Computed values

magnesium lead tin sulfide Mg₂PbSnS₄ (P2/m); DFT (PBEsol); mean atomic volume 21.2 Å³ per atom
strontium indium phosphide SrIn₂P₂ (P6₃/mmc); DFT-LDA; mean atomic volume 25.2 Å³ per atom; vs experiment: volume = 25.86 Å³/atom (90 K, diffraction)